DFT results

[HSE] DyBi2O4Br (P4/mmm), (001) surface, ending in half a plane of Br over Bi, from the bulk band edges (remark: 4f levels left out): valence band maximum below the vacuum level = 7.4 eV
[HSE] (001)-oriented double perovskite Ca2MnWO6 surface, top layer O, then O and MnW, from the bulk band edges: valence band maximum below the vacuum level = 6.0 eV
[HSE] α-Fe2O3 (R-3c), (01-12) surface, ending in O over Fe, from the bulk band edges: valence band maximum below the vacuum level = 6.9 eV [experimental value: Fe2O3 (hematite (alpha, corundum type), R-3c): ionisation energy 6.6 eV (film, photoelectron spectroscopy)]
[r²SCAN] Ta3O6N (Cm), (010) surface, ending in Ta3O6N over Ta3O6N, from the bulk band edges: valence band maximum below the vacuum level = 7.0 eV